{"compound": "Er₃InC", "space_group": "Pm-3m", "system": "lattice parameters set to Er₃InO values", "method": "DFT (PBEsol)", "spin polarisation near the Fermi level [%]": -80.67, "largest spin moment on one atom [μB]": 2.652}
{"compound": "Ce₂AuZnSi₂", "space_group": "P-6m2", "method": "DFT (PBEsol)", "spin polarisation near the Fermi level [%]": 47.56, "largest spin moment on one atom [μB]": 0.505}
{"compound": "VReS₃Se", "space_group": "P3m1", "system": "lattice parameters set to WReS₃Se values", "method": "r2SCAN+D3(BJ)", "spin polarisation near the Fermi level [%]": -4.17, "largest spin moment on one atom [μB]": 0.825}
{"compound": "rhombohedral LaFeO3", "space_group": "R-3c", "method": "r2SCAN meta-GGA", "spin polarisation near the Fermi level [%]": -17.61, "largest spin moment on one atom [μB]": 4.044, "experiment": "LaFeO3 (orthorhombic perovskite, Pnma): ordered moment 4.6 μB (for Fe)"}
{"compound": "VMo2S3Se3", "space_group": "P3m1", "method": "rVV10", "spin polarisation near the Fermi level [%]": -9.31, "shear modulus (Hill average) [GPa]": 29.27, "Young's modulus (Hill average) [GPa]": 72.55, "elastic constant C11 [GPa]": 140.7, "elastic constant C12 [GPa]": 12.98, "elastic constant C13 [GPa]": 25.56}
{"compound": "Hf₃MoZr₂C₂N₄", "space_group": "Amm2", "method": "r2SCAN meta-GGA", "remark": "doubtful", "spin polarisation near the Fermi level [%]": 5.36}
{"compound": "PtRh₄Au₄", "space_group": "I4/mmm", "method": "HSE06 hybrid DFT", "spin polarisation near the Fermi level [%]": -58.15, "largest spin moment on one atom [μB]": 1.335}
{"compound": "Ag3PdNi", "space_group": "P2/m", "system": "at 4 GPa", "method": "HSE06 hybrid DFT", "remark": "doubtful", "spin polarisation near the Fermi level [%]": -8.86, "largest spin moment on one atom [μB]": 1.030}
{"compound": "YTiF₆", "space_group": "Fm-3m", "method": "r2SCAN+rVV10", "spin polarisation near the Fermi level [%]": 100, "largest spin moment on one atom [μB]": 0.778}
{"compound": "CoCuAg₈", "space_group": "Cmmm", "system": "lattice parameters set to CoCuPt₈ values", "method": "SOGGA", "spin polarisation near the Fermi level [%]": -57.54, "largest spin moment on one atom [μB]": 1.436}
{"compound": "Mn2CoSn", "space_group": "F-43m", "system": "-2% biaxial strain in the (111) plane", "method": "MS-PBEl", "remark": "doubtful: the run may have ended in a false, metastable or unconverged electronic or spin state", "spin polarisation near the Fermi level [%]": -48.73, "largest spin moment on one atom [μB]": 3.656}
{"compound": "ZrNb₂ReS₈", "space_group": "P3m1", "method": "rVV10", "spin polarisation near the Fermi level [%]": -6.87, "largest spin moment on one atom [μB]": 0.326}
{"compound": "Eu₂Ag₂Al", "space_group": "Immm", "method": "DFT (PBEsol)", "spin polarisation near the Fermi level [%]": 56.12, "shear modulus (Hill average) [GPa]": 22.19, "Young's modulus (Hill average) [GPa]": 58.56, "largest spin moment on one atom [μB]": 6.817, "Poisson's ratio (Hill average)": 0.320, "longitudinal speed of sound in a polycrystal [km/s]": 3.331}
{"compound": "CoGe₂", "space_group": "P-62m", "method": "r2SCAN+rVV10", "remark": "doubtful", "spin polarisation near the Fermi level [%]": -43.84}
{"compound": "corundum-type V2O3", "space_group": "R-3c", "system": "+1.6% uniaxial strain along [0001]", "method": "DFT (PBEsol)", "remark": "doubtful: two programs disagree under PBEsol", "spin polarisation near the Fermi level [%]": -0.80}
{"compound": "Ba₂V₂Se₂OF₂", "space_group": "I4/mmm", "method": "GAM", "remark": "not the ground state", "spin polarisation near the Fermi level [%]": 99.53, "largest spin moment on one atom [μB]": 2.675}
{"compound": "Fe₃CoMn₂", "space_group": "P4/mmm", "system": "under an applied pressure of 10 GPa", "method": "DFT (PBEsol)", "remark": "doubtful", "spin polarisation near the Fermi level [%]": -10.06, "largest spin moment on one atom [μB]": 1.383}
{"compound": "Mn₃ZnC", "space_group": "Pm-3m", "method": "r2SCAN meta-GGA", "spin polarisation near the Fermi level [%]": -11.55, "largest spin moment on one atom [μB]": 3.214, "experiment": "ordered moment 1.6 μB (cubic, for Mn, ferromagnetic cubic phase, between 233 K and 380 K)"}
{"compound": "Re3Se4Te2", "space_group": "P-3m1", "method": "HSE06 hybrid DFT", "remark": "doubtful", "spin polarisation near the Fermi level [%]": -13.35, "largest spin moment on one atom [μB]": 2.103}
{"compound": "Ti₄WCo₅", "space_group": "P4/mmm", "method": "r2SCAN meta-GGA", "remark": "doubtful", "spin polarisation near the Fermi level [%]": 41.13}
{"compound": "Lu3Ni2O6", "space_group": "I4/mmm", "system": "on the lattice of La3Ni2O6", "method": "HSE06 hybrid DFT", "remark": "doubtful", "spin polarisation near the Fermi level [%]": 100, "largest spin moment on one atom [μB]": 0.594}
{"compound": "MnCoZn₄", "space_group": "P4/mmm", "system": "-3% [100] uniaxial strain, lateral dimensions fixed", "method": "r2SCAN meta-GGA", "remark": "doubtful", "spin polarisation near the Fermi level [%]": -47.71, "energy relative to the unstrained cell [meV/atom]": 5.896, "uniaxial stress, positive in tension [GPa]": -4.032}
{"compound": "RhPd", "space_group": "P-6m2", "system": "on the lattice of PtPd", "method": "HSE12", "spin polarisation near the Fermi level [%]": -68.75, "largest spin moment on one atom [μB]": 1.637}
{"compound": "VFeSb", "space_group": "P6₃/mmc", "system": "+3% axial strain in the [1-100] direction", "method": "HISS", "remark": "doubtful", "spin polarisation near the Fermi level [%]": 13.75, "largest spin moment on one atom [μB]": 2.520}
{"compound": "CaCuF₆", "space_group": "R-3", "system": "-0.8% isotropic strain within the (0001) plane", "method": "DFT (PBEsol)", "spin polarisation near the Fermi level [%]": 99.97, "largest spin moment on one atom [μB]": 0.520, "energy relative to the unstrained cell [meV/atom]": 0.069, "mean in-plane stress, positive in tension [GPa]": -0.206}
{"compound": "Mn₂Ge₂STe₃", "space_group": "R3m", "method": "N12", "remark": "not the ground state", "spin polarisation near the Fermi level [%]": -16.04, "largest spin moment on one atom [μB]": 3.803}
{"compound": "HfMnGe", "space_group": "P-62m", "method": "DFT (PBEsol)", "remark": "doubtful: two programs disagree under PBEsol", "spin polarisation near the Fermi level [%]": -21.40, "largest spin moment on one atom [μB]": 2.264}
{"compound": "Nd₂AuZnSi₂", "space_group": "P-6m2", "method": "DFT (PBEsol)", "spin polarisation near the Fermi level [%]": 92.85, "largest spin moment on one atom [μB]": 3.331}
{"compound": "Ni₇Ag", "space_group": "Fm-3m", "system": "lattice parameters set to Pd₇Ag values", "method": "HSE06 hybrid DFT", "spin polarisation near the Fermi level [%]": -5.15, "largest spin moment on one atom [μB]": 0.902}
{"compound": "LaEr₂In", "space_group": "P4/mmm", "method": "LDA (VWN)", "spin polarisation near the Fermi level [%]": -85.75, "largest spin moment on one atom [μB]": 2.402}
{"compound": "Sc₃CoIn₂", "space_group": "P4/mmm", "system": "-1.2% isotropic strain within the (110) plane", "method": "HSE06 hybrid DFT", "spin polarisation near the Fermi level [%]": 6.79, "largest spin moment on one atom [μB]": 1.798, "energy relative to the unstrained cell [meV/atom]": 3.024, "mean in-plane stress, positive in tension [GPa]": -2.007}
{"compound": "ZrVCu", "space_group": "Imma", "system": "lattice parameters set to ZrVIr values", "method": "r2SCAN meta-GGA", "spin polarisation near the Fermi level [%]": -9.19, "largest spin moment on one atom [μB]": 1.681}